Simulation summary

ordered In1.5Al0.5F3 (#58)
functional: HSE06 hybrid DFT
calculated band gap: 1.9 eV

BaBiO2Cl (Cmcm)
functional: DD-r²SCANH with spin-orbit coupling
calculated band gap: 5.1 eV
experiment: band gap = 3.71 eV (powder, UV-vis diffuse reflectance)

CsLuS2 (#164)
functional: r2SCAN meta-GGA
calculated band gap: 2.6 eV

CuInGeS4 (I-4)
functional: HSE06 hybrid DFT
calculated band gap: 2.3 eV

Li6AgBiO6 (R-3m)
functional: DD-r²SCANH with spin-orbit coupling
calculated band gap: 2.9 eV

NaI (Fm-3m)
functional: DD-RSH-CAM with spin-orbit coupling
calculated band gap: 5.8 eV
experiment: band gap = 5.9 eV

BaAuIn3 (#107)
functional: r2SCAN meta-GGA
calculated band gap: 0.0 eV

KSr(CO3)F (#187)
functional: GW (G0W0 from r²SCAN)
calculated band gap: 7.6 eV
experiment: optical gap = 6.36 eV (single crystal, UV transmission cut-off wavelength)

In2(CN2)3 (#12)
functional: r²SCAN+rVV10
calculated band gap: 2.8 eV

CaY2Se4 (#10)
functional: r²SCAN+rVV10
calculated band gap: 1.5 eV

KInTe2 (I4/mcm)
functional: an optimally tuned hybrid with spin-orbit coupling
calculated band gap: 2.0 eV

Co2MnSn (Fm-3m)
functional: r2SCAN meta-GGA
calculated band gap: 0.0 eV

ordered W0.25Mo0.75Te1.5Se0.5 (#187)
functional: r²SCAN+D4
calculated band gap: 0.5 eV

CaSb2S3I2 (#12)
functional: HSE06 hybrid DFT
calculated band gap: 2.0 eV

Th2PON (#38)
functional: HSE06 hybrid DFT
calculated band gap: 1.6 eV

AgTiF5 (#71)
functional: HSE06 hybrid DFT
calculated band gap: 3.4 eV